Calculations on Ag3Cr3Se2STe3 [Cm] with PET-OMat-S (machine-learned potential) yield a V/N of 23.1 A^3/atom.

With PBEsol, we obtain for the scandium indium gallium oxide ScInGa2O6 [P-3m1] a V/N of 11.2 A^3/atom.

With LDA, we obtain for WMo2C3 [P-6m2] a V/N of 10.0 A^3/atom.

With PBE, we obtain for Ca2F3Cl [R3m] a V/N of 17.4 A^3/atom.

Calculations on GeSi2N4 [Pm] with GFN1-xTB (tight binding) yield a V/N of 11.8 A^3/atom.

Calculations on Mo2S3Se [Pm] with PBE+D3(BJ) yield a V/N of 17.9 A^3/atom.

With PBE, we obtain for MgZnO2 [P4/mmm] a V/N of 9.9 A^3/atom.

Calculations on Sn2Ge5Si [Pm] with PET-OMAD-S (machine-learned potential) yield a V/N of 25.1 A^3/atom.

Calculations on 4H-barium manganese trioxide with PBE (remark: not the ground state) yield a V/N of 13.2 A^3/atom. As measured, BaMnO3 (R-3m) has a volume of 12.93 Å³/atom (diffraction).

With PBE, we obtain for the hafnium tantalum molybdenum carbide HfTa2Mo2C5 [C2/m] a V/N of 11.2 A^3/atom.

Calculations on Cs4RhCuC4 [P-3m1] with PBEsol yield a V/N of 27.6 A^3/atom.

With MACE-MPA-0+D3(BJ) (machine-learned potential), we obtain for the cadmium zinc lead oxide CdZnPbO4 [Pmma] a V/N of 13.8 A^3/atom.

Calculations on ferroelectric orthorhombic hafnium dioxide with PET-MAD-S 1.6 (machine-learned potential) yield a V/N of 11.1 A^3/atom. Experimentally, HfO2 (P21/c) has a volume of 11.53 Å³/atom (diffraction).

With PET-MAD-S 1.6+D3(BJ) (machine-learned potential), we obtain for Ag3Cl2Br [Immm] a V/N of 21.8 A^3/atom.

With PET-OMat-S (machine-learned potential), we obtain for indium metal (In) [I4/mmm] a V/N of 27.5 A^3/atom. In the lab, it shows a volume of 26.02 Å³/atom (diffraction).

Calculations on Mg2SiGeO6 [Cm] with rigid-ion Morse (force field) yield a V/N of 9.9 A^3/atom.

With SevenNet-l3i5 (machine-learned potential), we obtain for the strontium hafnium titanium oxide Sr2HfTiO6 [P4mm] a V/N of 13.4 A^3/atom.

With PBEsol, we obtain for the Ni-Ag-Al compound Ni3AgAl6 [P-3m1] a V/N of 14.4 A^3/atom.

With r2SCAN, we obtain for Zn4Te3S [P-43m] a V/N of 26.1 A^3/atom.

Calculations on the hafnium zirconium nitride HfZrN2 [P4/mmm] with revPBE yield a V/N of 12.0 A^3/atom.

With PBEsol, we obtain for InBP2 [R3m] a V/N of 17.8 A^3/atom.

Calculations on the Ni-Fe compound NiFe [Pmmn] with LDA yield a V/N of 10.4 A^3/atom. As measured, NiFe (P4/mmm) has a volume of 11.49 Å³/atom (diffraction).

With r2SCAN, we obtain for ilmenite-type magnesium metagermanate a V/N of 9.7 A^3/atom. When it is measured, the volume is 9.67 Å³/atom (diffraction).

With PBEsol, we obtain for CrNbO4 [I-4m2] a V/N of 11.8 A^3/atom.

Calculations on copper diphosphide (CuP2) [P21/c] with r2SCAN yield a V/N of 16.0 A^3/atom. In the lab, it shows a volume of 16.14 Å³/atom (diffraction).

With PET-OMat-S (machine-learned potential), we obtain for Al6AsP2Sb3 [Cm] a V/N of 25.8 A^3/atom.

Calculations on Hg2Al3InSe8 [C2] with PET-OMAD-S (machine-learned potential) yield a V/N of 25.9 A^3/atom.

With PBEsol, we obtain for BSbO4 [I-4] a V/N of 13.2 A^3/atom.

Calculations on L12 lanthanum tristannide [Pm-3m] with MACE-MPA-0 (machine-learned potential) yield a V/N of 27.7 A^3/atom. In experiments on it, the volume is 27.17 Å³/atom (diffraction).

With SevenNet-l3i5 (machine-learned potential), we obtain for rock salt lead(II) selenide [Fm-3m] a V/N of 30.1 A^3/atom. In the lab, it shows a volume of 28.45 Å³/atom (120 K, diffraction).

With SevenNet-l3i5+D3(BJ) (machine-learned potential), we obtain for Hg3BiSbS2Cl8 [Cm] a V/N of 26.6 A^3/atom.

With PBEsol, we obtain for the Ir-Cu-Al compound IrCu3Al5 [Imm2] a V/N of 14.5 A^3/atom.